Computed values

CsCl-type CsBr (Pm-3m)
functional: RPBE
compressional wave velocity v$_p$: 1.89 km s⁻¹
transverse elastic wave velocity: 0.979 km s⁻¹
θ$_{Debye}$: 80.0 K
measured: longitudinal speed of sound = 2.478 km/s (CsCl type, single crystal, 298 K, Hill average of single-crystal constants, ultrasonic pulse), transverse speed of sound = 1.413 km/s (CsCl type, single crystal, 286 K, Hill average of single-crystal constants, ultrasonic pulse), Debye temperature = 149 K (from elastic constants, ultrasonic elastic constants at low temperature)